Calculations on NaAg3Cl4 [P-43m] with GFN1-xTB (tight binding) yield a computed lowest direct bandgap of 3.152 eV.

With MACE-MPA-0 (machine-learned potential), we obtain for MnPtTe₂ [P3̄m1, #164] (ε = +1.5% along [112̄0], all other strain components zero) a ΔE vs. the undeformed cell of 1.122 meV/atom and a uniaxial tensile stress (negative in compression) of 1.047 GPa.

Calculations on Pb5SnSe6 [P2/m] (+0.8% biaxial strain in the (010) plane) with DFT (r2SCAN) yield a longest Sn bond length in the first coordination shell of 3.062 Å.

With DFT (r2SCAN), we obtain for CoNiSi [F4̄3m, #216] (in the PtNiSi lattice) a density of states N(E) averaged over approximately EF ± 0.2 eV of 1.039 states/eV per atom, a mean magnitude of the group velocity on the Fermi surface of 3.158 10⁵ m/s, a spin polarization P close to the Fermi level of -58.60 % and a maximum site-projected spin moment of 1.978 Bohr magnetons.

With DFT (PBE), we obtain for MoAg [Cmmm, #65] (remark: without LO-TO splitting) a highest phonon wavenumber at q = 0 (without LO–TO splitting) of 197 cm^-1.

With DFT (PBE), we obtain for hexagonal close-packed Ta a lowest optical phonon frequency at Γ (imaginary shown as negative) of -68.23 cm^-1.

With DFT (PBEsol), we obtain for InBSb₂ [P3m1, #156] a lattice constant a of 4.046 Å, a cell parameter along the c axis of 7.142 Å, a mass density of 6.053 g/cc, a mean nearest-neighbour (NN) spacing of 2.429 Å, a min. In–1NN distance of 2.723 Å and a longest In bond length in the first coordination shell of 2.799 Å.

With HSE06@PBE, we obtain for rock-salt RbF [Fm3̄m, #225] a computed lowest direct bandgap of 7.599 eV. Measurements on it find an optical gap of 9.5 eV (lowest absorption peak).